First-principles data

Calculations on Au2Rh3Sc (P-3m1, trigonal) with DFT (r2SCAN) yield a V/N of 15.8 Å³/atom.

Calculations on YGa6 (P4/nbm) with DFT (r2SCAN) yield a V/N of 18.9 Å³/atom. Measurements on it find a volume of 19.07 Å³/atom (diffraction).

With DFT (r2SCAN), we obtain for AsCuRa4S3 (P-3m1, trigonal) a V/N of 33.0 Å³/atom.

With DFT (r2SCAN), we obtain for MgGaAlO4 (Imma) a V/N of 9.9 Å³/atom.

With r²SCAN+rVV10, we obtain for ordered Ga0.75Al0.25Sb0.25As0.75 (P3m1, trigonal) a V/N of 24.0 Å³/atom.

Calculations on AgS2Sc (I-42d, tetragonal) with DFT (r2SCAN) yield a V/N of 24.2 Å³/atom.

With r²SCANh, we obtain for MgN2Zn2 (P-3m1, trigonal) a V/N of 10.8 Å³/atom.

With r²SCAN+U, we obtain for Mg32V7MoO40 (P2/m) a V/N of 9.6 Å³/atom.

With DFT (r2SCAN), we obtain for ordered BaGe2.5Si1.5O9 (P-6, hexagonal) a V/N of 13.6 Å³/atom.

With DFT (r2SCAN), we obtain for CaNi35Zn44 (P-1, triclinic) a V/N of 12.1 Å³/atom.

Calculations on Br4CaK2 (Pbam, orthorhombic) with r²SCAN+rVV10 yield a V/N of 33.6 Å³/atom.

With hybrid DFT (HSE06), we obtain for ordered KTa0.5Nb0.5O3 (Amm2, orthorhombic) a V/N of 12.8 Å³/atom.

With r²SCAN+rVV10, we obtain for PdAlGe2Ir2Te3 (P21/c) a V/N of 20.4 Å³/atom.

Calculations on Ca5Ge3O11 (C2/m, monoclinic) with hybrid DFT (HSE06) yield a V/N of 13.8 Å³/atom. In the lab, Ca5Ge3O11 (P-1) shows a volume of 13.60 Å³/atom (diffraction).

Calculations on PdY2 (I4/mcm, tetragonal) with DFT (r2SCAN) yield a V/N of 25.6 Å³/atom.

Calculations on C2MoTa (P63/mmc, hexagonal) with DFT-PBEsol yield a V/N of 10.5 Å³/atom.